DFT results

Hf4Cr (I4/m), on the lattice of Hf4W; HSE12s; calculated bandgap energy: 0.00 eV
Mg3AuCu2 (P-3m1); HISS; calculated bandgap energy: 0.00 eV
Ta2WZn (P4/mmm); r²SCAN; N(E) within ~0.4 eV of E_F: 0.450 states/eV per atom; ω_max(Γ) of the simulation cell: 220.0 cm^-1
TiRu5 (Cmmm); HSE (remark: without LO-TO splitting); highest-frequency Γ mode without LO–TO splitting: 257 cm^-1
NbTi3N4 (Pmmm), on the lattice of HfTi3N4; r2SCAN+SOC; calculated bandgap energy: 0.00 eV
ordered In0.25Ga0.75As0.5P0.5 (Amm2); HLE17; calculated bandgap energy: 0.63 eV
ordered PtCo2Al0.5Ga2.5 (I4/mmm); GGA-PBEsol; min. optical phonon freq. at Γ (imag. as negative): -53.44 cm^-1
Cd2CuZnO4 (P-42m); HSEsol; magnetic moment per atom: 0.12 μB/atom
YTi2Al4 (I4/mmm); mBEEF; heat of formation: -0.47 eV atom⁻¹
MgZrSe2 (P63/mmc); N12-SX; calculated bandgap energy: 0.72 eV
ZrNbSb (I4/mmm), (100) in-plane biaxial strain of +2%; GGA-PBEsol; N(E) within ~0.2 eV of E_F: 0.614 states/eV per atom; strain energy: 6.750 meV per atom; mean biaxial stress (tension positive): 2.458 GPa
LiO (P-62m); HSE; calculated E_g^dir: 5.202 eV [expt.: LiO (P63/mmc): optical gap 3.0 eV (powder, 295 K, UV/Vis diffuse reflectance)]
Zr5Cd (P4/mmm); r²SCAN; electrical resistivity at 300 K: 67.8 micro-ohm cm
CsBe4P3 (P4/mmm); GGA-PBEsol; Debye temperature (elastic): 472.9 K
Sr2Fe2OS2Cl2 (I4/mmm), [001] axis strained uniaxially by -1%; HSE (remark: doubtful); calculated bandgap energy: 1.77 eV
MgZn5S3Se3 (P3m1); evGW0@PBEsol; calculated E_g^dir: 2.966 eV